Task: estimate the SevenNet-0 (machine-learned potential) result for trigonal barium calcium zirconium oxide (Ba2CaZr3O9) [P-3m1].
Answer: V/N 15.1 Å³/atom

Q: What does DFT-HSE06 give for orthorhombic lanthanum aluminum tantalum oxide (La2AlTaO7) [Cmmm]?
A: The theoretical min. direct gap is 1.991 eV.

Task: estimate the BLYP result for orthorhombic ruthenium niobium oxide (RuNbO4) [Cmmm].
Answer: D(E) averaged from about 0.2 eV below to about 0.2 eV above E_F 0.603 states/eV per atom, spin polarisation near the Fermi level -41.57 % and maximum site-projected spin moment 0.700 μB

Task: estimate the LDA (VWN) result for hexagonal tungsten aluminum nitride (WAl3N4) [P-6m2] (at the lattice parameters of WMo3N4).
Answer: D(E) averaged from about 0.2 eV below to about 0.2 eV above E_F 0.399 states/eV per atom

Q: What does DFT (LDA) give for rhombohedral ordered PbSe0.5Te0.5 [R-3m] (biaxially strained by +2% in the (0001) plane, cell otherwise fixed) (remark: without LO-TO splitting)?
A: The maximum zone-center phonon frequency (no LO-TO splitting) is 120 1/cm.

Q: What does DFT-PBE give for rhombohedral titanium molybdenum carbide (TiMoC2) [R-3m] (under 9 GPa)?
A: The D(E) averaged from about 0.2 eV below to about 0.2 eV above E_F is 0.323 states/eV per atom and the mean Fermi speed is 5.404 10⁵ m/s.

Q: What does PBE+D3(BJ) give for tetragonal CdGeS2 [I4/mcm] (uniaxially strained by +1.5% along [001])?
A: The V/N is 25.2 Å³/atom.

Task: estimate the DFT-PBEsol result for rhombohedral vanadium molybdenum oxide (V3MoO6) [R3] ((0001) plane strained biaxially by +0.8%).
Answer: net magnetic moment μ 0.31 μB/atom

Q: What does DFT-PBEsol give for AlGaO3 [R3c]?
A: The density ρ is 5.264 g/cc, the mean nearest-neighbour (NN) spacing is 1.886 Å, the a is 4.893 Å, the c is 13.21 Å and the avg. NN distance at the Al site (6 neighbors) is 1.925 Å.

Q: What does PBE+D3 give for fluorite-type Al2Cu (under 20 GPa)?
A: The D(E) averaged from about 0.2 eV below to about 0.2 eV above E_F is 0.259 states/eV per atom and the mean Fermi speed is 11.65 10⁵ m/s.

Q: What does MACE-MPA-0 (machine-learned potential) give for monoclinic tungsten chromium boride (WCrB8) [C2/m] ((001) plane strained biaxially by +3.6%)?
A: The energy relative to the unstrained structure is 37.42 meV/atom and the mean in-plane stress (negative in compression) is 19.49 GPa.

Task: estimate the SevenNet-l3i5 (machine-learned potential) result for rhombohedral Zr2CN [R-3m] (remark: without LO-TO splitting).
Answer: maximum zone-center phonon frequency (no LO-TO splitting) 553 1/cm

Task: estimate the SevenNet-l3i5 (machine-learned potential) result for trigonal ordered CdS0.5Se0.5 [P3m1].
Answer: ΔE_f -0.63 eV atom⁻¹

Task: estimate the DFT-PBEsol result for a sheet of Ge4NH4Br.
Answer: z_max − z_min of the atomic positions 4.248 Å, a 4.738 Å, cell length b 6.807 Å and average distance from the Br site to the atoms in its nearest-neighbour shell 2.372 Å

Q: What does DFT (LDA) give for trigonal gold copper iodide (AuCu2I3) [P3m1]?
A: The V/N is 27.1 Å³/atom.

Task: estimate the PET-OMAD-S (machine-learned potential) result for KNaZn2F6 [Fm-3m] (at 6 GPa).
Answer: V/N 12.2 Å³/atom

Task: estimate the rev-vdW-DF2 result for Pb2HfSnO6 [P4mm] (P4mm order with 33% unlike pairs).
Answer: V/N 14.3 Å³/atom

Task: estimate the MACE-MPA-0+D3(BJ) (machine-learned potential) result for monoclinic magnesium tin oxide (MgSn5O6) [Cm] (under 10 GPa).
Answer: V/N 15.0 Å³/atom

Q: What does MS2 give for AuCu I (remark: doubtful: it includes the strain energy of another functional's geometry)?
A: The relative total energy (P-6m2 phase taken as zero) is -101.1 meV/atom.

Q: What does PET-MAD-S 1.6 (machine-learned potential) give for beta-Ti3Au [Pm-3n] ((001) plane strained biaxially by -1%)?
A: The V/N is 16.4 Å³/atom.
Experiment gives unstrained Ti3Au (Pm-3n) a volume of 16.54 Å³/atom (diffraction).

Task: estimate the DFT-r2SCAN result for rhombohedral gallium aluminum indium oxide (GaAl2InO6) [R3] (remark: doubtful).
Answer: hole effective mass m_h* harmonically averaged over directions 1.867 m0

Q: What does CHGNet 0.3.0 (machine-learned potential) give for tetragonal ordered MgS0.5Se0.5 [P-4m2] (uniaxially strained by -1% along [110])?
A: The V/N is 25.1 Å³/atom.

Task: estimate the DFT (LDA) result for hexagonal ordered Hg3P0.5Sb0.5 [P-6m2].
Answer: D(E) averaged from about 0.2 eV below to about 0.2 eV above E_F 0.475 states/eV per atom

Task: estimate the DFT-PBE result for χ-WCo3.
Answer: net magnetic moment μ 0.18 μB/atom

Task: estimate the MACE-MPA-0 (machine-learned potential) result for tetragonal intermetallic Mn5Cu3 [I4/mmm] (remark: not the ground state).
Answer: shear modulus (VRH average) 55.05 GPa, VRH Young's modulus 142.3 GPa, second-order elastic constant C11 192.2 GPa, second-order elastic constant C12 37.39 GPa, second-order elastic constant C13 106.1 GPa and second-order elastic constant C33 155.6 GPa

Q: What does DFT-PBEsol give for orthorhombic cobalt nickel boride (Co3Ni5B4) [Amm2] ((001) plane strained biaxially by -3%)?
A: The D(E) averaged from about 0.4 eV below to about 0.4 eV above E_F is 0.882 states/eV per atom, the spin polarisation near the Fermi level is -17.40 % and the maximum site-projected spin moment is 0.665 μB.

Q: What does optB88-vdW give for trigonal WHf2SiO8 [P3m1] (under 8 GPa) (remark: doubtful: the cell isn't fully relaxed)?
A: The V/N is 23.3 Å³/atom.

Q: What does DFT-PBEsol give for orthorhombic MgCrPBr [Pmm2] ([010], [001] shear strain component = +3%)?
A: The net magnetic moment μ is 1.00 μB/atom.

Q: What does DFT-r2SCAN give for wurtzite AlSb [P63mc] (+1.6% biaxial strain in the (0001) plane)?
A: The V/N is 30.3 Å³/atom.
When unstrained AlSb (F-43m) is measured, the volume is 28.86 Å³/atom (diffraction).

Q: What does DFT-PBEsol give for TiSiO4 [P63] (on the lattice of GeSiO4) (remark: doubtful)?
A: The theoretical min. direct gap is 4.415 eV.

Task: estimate the DFT-PBE result for Rb4PdPtC4 [C2/m] (+3% shear strain between [010] and [100]) (remark: doubtful).
Answer: electron effective mass 0.35 m0

Q: What does HSE06@PBE give for an ultrathin sheet of GeS2 (in-plane uniaxial ε = +1.5%, ⊥ shortest lattice translation)?
A: The ionization potential (IP) is 6.32 eV.